crystal & space group & system & functional & remark & result & measured \\
\hline
CrIn2N3 & C2/m & - & DFT-PBEsol & doubtful & formation enthalpy 0.12 eV per atom & - \\
PtLi2Rb2O4 & C2/m & - & mBEEF & doubtful: the cell isn't fully relaxed & formation enthalpy -1.49 eV per atom & - \\
Tl3InF4 & I4mm & - & LMBJ & - & effective mass of electrons 0.39 m_e & - \\
CaBaSb & P4/nmm & - & SOGGA & - & calculated bandgap 0.00 eV & - \\
NbTi2 & Fd-3m & - & PBEsol+SOC & - & density of states within about 0.2 eV of the Fermi energy 1.869 states/eV per atom; maximum local spin moment 0.507 μ_B; magnitude of the largest atomic orbital magnetic moment 0.007 μ_B & - \\
BaSrMgIn & F-43m & - & DFT (r2SCAN) & - & average volume per atom 37.2 Å3/atom & - \\
ScGaO3 & C2/m & - & DD-r2SCANH & - & calculated bandgap 5.06 eV & - \\
CaSrBa2Se4 & P2/m & - & TASK & - & calculated Eg^dir 3.438 eV & - \\
Ti3ZrHf2N6 & C2/m & - & HISS & - & average volume per atom 10.5 Å3/atom & - \\
MnFeLaSi2 & I-4m2 & - & MACE-MPA-0 (machine-learned potential) & without LO-TO splitting & ω_max(Γ) 352 1/cm & - \\
Pb2K2S3 & C2/m & - & GW (G₀W₀@r2SCAN) & - & calculated bandgap 2.14 eV & - \\
Ti2TaHfN4 & Pmmm & - & hybrid DFT (HSE06) & doubtful: it includes the strain energy of another functional's geometry & formation enthalpy -1.58 eV per atom & - \\
Sr2PdLiN & P4/mmm & - & DFT-PBEsol & - & density of states within about 0.2 eV of the Fermi energy 0.151 states/eV per atom; Voigt–Reuss–Hill shear modulus 31.06 GPa; aggregate Young's modulus Y (VRH) 77.44 GPa; elastic stiffness constant C11 117.0 GPa; elastic stiffness constant C12 31.50 GPa; elastic stiffness constant C13 19.86 GPa & - \\
W2InYO8 & P-3m1 & - & v2-sregTM & doubtful & directional harmonic mean hole mass ⟨1/mh*⟩⁻¹ 2.015 m_e & - \\
Cd2Sn2SeTe3 & R3m & - & rVV10 & - & density of states within about 0.2 eV of the Fermi energy 0.231 states/eV per atom & - \\
tetragonal YC2 & - & - & CHGNet 0.3.0 (machine-learned potential) & - & average volume per atom 14.1 Å3/atom & volume 13.95 Å³/atom (diffraction) \\
D019 Fe3Sn & P63/mmc & -1% uniaxial strain along [1-100] & hybrid DFT (HSE06) & - & average volume per atom 14.8 Å3/atom & unstrained Fe3Sn (P63/mmc): volume 13.98 Å³/atom (diffraction) \\
RuNiGaMg & Pmmm & - & BEEF-vdW & - & formation enthalpy -0.29 eV per atom & - \\
Pt2Mn3 & P4/mmm & - & DFT (r2SCAN) & not the ground state; doubtful & formation enthalpy -0.49 eV per atom & - \\
WCa3O6 & C2/m & - & AK13 & - & average electronic part of the relative permittivity 3.809; zero-frequency electronic refractive index (directional average) 1.952 & - \\
GaSnCsF6 & P1 & -3.6% axial strain in the [001] direction & DFT (LDA) & - & average volume per atom 16.5 Å3/atom & - \\
InLa3Mg2 & P4/mmm & - & r2SCAN+rVV10 & - & average volume per atom 31.0 Å3/atom & - \\
Hf2PtAu & Cmmm & - & DFT-PBEsol & doubtful: it relaxed to a cell whose proportions differ from the given one's by over 8% & lowest zone-center optical phonon frequency (negative if imaginary) -57.47 1/cm & - \\
CdSbSe3 & R-3 & - & r2SCAN+D3(BJ) & - & directional harmonic mean hole mass ⟨1/mh*⟩⁻¹ 0.692 m_e & - \\
Zr4AuCu & Cmmm & - & vdW-DF3-opt2 & - & formation enthalpy -0.29 eV per atom & - \\
AlCu & Pmmn & - & EAM (force field) & doubtful: it relaxed to a cell whose proportions differ from the given one's by over 8% & average volume per atom 14.5 Å3/atom & AlCu (C2/m): volume 14.03 Å³/atom (diffraction) \\
Ca2CN2F2 & P-3m1 & - & DFT (r2SCAN) & - & effective mass of electrons 0.64 m_e & - \\
RbMgAsCl6 & P312 & - & DFT-PBEsol & - & static dielectric constant ε0 9.7 & - \\
L21 GaCo2Fe & - & - & WC & - & density of states within about 0.2 eV of the Fermi energy 0.280 states/eV per atom; average Fermi velocity 6.031 10⁵ m/s; degree of spin polarisation around EF 57.36 %; maximum local spin moment 2.757 μ_B & - \\
Lu2AsTe & R-3m & - & hybrid DFT (HSE06) & - & average volume per atom 25.3 Å3/atom & - \\
Bi2O2Se & I4/mmm & +1% axial strain in the [100] direction & GAM & - & strain energy per atom 0.572 meV/atom; uniaxial stress (+ tensile, − compressive) 1.049 GPa & - \\
SnCd4Se5 & I4/mmm & -2% axial strain in the [110] direction & HISS & - & average volume per atom 23.3 Å3/atom & - \\